Calculated properties

| formula | symmetry | experimental value | functional | remark | result |
|---|---|---|---|---|---|
| monoclinic Y2O2(O2) | #12 | Y2O2(O2) (P21/c): volume 17.16 Å³/atom (diffraction) | HSE06 | - | V/N 13.3 A^3/atom |
| tetragonal LiGe | #88 | - | HSE06 | - | calculated energy band gap 0.00 eV |
| trigonal Ge3Sb2Te5I2 | #164 | - | r2SCAN+D4 | - | net spin moment 0.00 μB/atom |
| orthorhombic lithium perchlorate | #33 | - | r2SCAN | - | total (electronic + ionic) dielectric constant 6.3 |
| orthorhombic CuSnSbSe3 | #31 | - | an independent-particle absorption spectrum (r2SCAN, shifted to HSE06's gap) | 0.50 eV above the gap | optical absorption edge taken at α = 1 μm⁻¹ 1.41 eV |
| orthorhombic ScReB2 | #62 | - | PBE | - | net spin moment 0.00 μB/atom |
| trigonal Zr2PCl2 | #164 | - | r2SCAN+rVV10 | - | net spin moment 0.00 μB/atom |
| rhombohedral Na4LiMg2AlF12 | #146 | - | r2SCAN | - | formation enthalpy -3.45 eV atom⁻¹ |